Benchmark for C8H24Cl2N4 (P21/c)

Volume
- calculated, r2SCAN+rVV10: 8.52 Å³/atom
- calculated, DFT (PBEsol): 8.504 Å³/atom
- calculated, r2SCAN meta-GGA: 8.57 Å³/atom
- expt.: 8.97 Å³/atom (100 K, diffraction)